First-principles data

moissanite-6H (carborundum), +4.5% isotropic strain within the (0001) plane / GFN1-xTB (tight binding) / volume 12.1 A^3/atom [experimental value: unstrained SiC (6-layer polytype, P63mc): volume = 10.36 Å³/atom (diffraction)]
AuGaGeSe4 (I-4) / PET-OMat-S+D3(BJ) (machine-learned potential) / volume 24.4 A^3/atom
Co2Ni3Cu2 (R3m) / PBE / volume 11.2 A^3/atom
Ba2PCl (R-3m), +3% uniaxial strain along [1-100] / PBE / volume 37.3 A^3/atom [experimental value: unstrained Ba2PCl (R-3m): volume = 35.15 Å³/atom (diffraction)]
TiMoAlC (P-3m1), +3% biaxial strain in the (0001) plane / PBEsol / volume 13.8 A^3/atom
NaLaZr2O6 (I-42m), at a pressure of 4 GPa / PET-OMAD-S (machine-learned potential) / volume 13.1 A^3/atom
LaScSi (I4/mmm) / PBE / volume 25.6 A^3/atom
NaPb2O6I (Fm-3m) / PBEsol / volume 13.4 A^3/atom
palladium monogermanide (PdGe) (P63/mmc) / r²SCAN / volume 16.8 A^3/atom [experimental value: PdGe (Pnma): volume = 15.75 Å³/atom (diffraction)]
CdBe3S4 (P3m1) / PBE / volume 17.0 A^3/atom
La3Ga (Pm-3m) / PBE / volume 30.2 A^3/atom
NbMnFe4 (P63mc) / SevenNet-0 (machine-learned potential) / volume 12.4 A^3/atom
SnSi2O6 (C2), -2.4% isotropic strain within the (100) plane / PBEsol / volume 13.7 A^3/atom
ZrNb4N5 (Immm) / PBEsol / volume 10.8 A^3/atom
FePtNi2 (Pmma), +1.5% isotropic strain within the (100) plane / PET-OMat-S (machine-learned potential) / volume 12.7 A^3/atom
InGaAl2N4 (P-42m), +0.5% isotropic strain within the (001) plane / PET-OMAD-S (machine-learned potential) / volume 11.9 A^3/atom
BST 50/50 (BaSrTi2O6) (P4/mmm) / PBEsol / volume 12.2 A^3/atom
InCu2 (P-3m1) / PBEsol / volume 15.3 A^3/atom
ordered GaSe0.5S0.5 (P63mc) / PBE+D3(BJ) / volume 23.0 A^3/atom
W2Re2SeTe7 (Pm) / rev-vdW-DF2 / volume 25.2 A^3/atom
ordered Sn0.5Ge0.5Te (R-3m) / SevenNet-l3i5 (machine-learned potential) / volume 30.0 A^3/atom
CuPt-ordered GaAs0.5Sb0.5 (R3m) / PBE / volume 26.9 A^3/atom
ordered Zr0.25Ti0.75O2 (Cm), -2% isotropic strain within the (100) plane / MACE-MPA-0+D3(BJ) (machine-learned potential) / volume 12.6 A^3/atom
monoclinic gallium sesquisulfide (Cc) / PET-OMAD-S+D3(BJ) (machine-learned potential) / volume 20.2 A^3/atom [experimental value: volume = 21.34 Å³/atom (294 K, diffraction)]